compound & symmetry & functional & result & experiment \\
\hline
VSCl & I4₁md, No. 109 & r2SCAN+rVV10 & largest local moment 1.81 Bohr magnetons; saturation magnetisation μ_0M_s 0.37 T; lowest energy among non-FM spin configurations, referenced to FM 19 meV per magnetic atom & - \\
AlN & Pa-3 & r2SCAN & mean atomic volume 10.0 Å³ per atom & AlN (P63mc): volume = 10.43 Å³/atom (diffraction) \\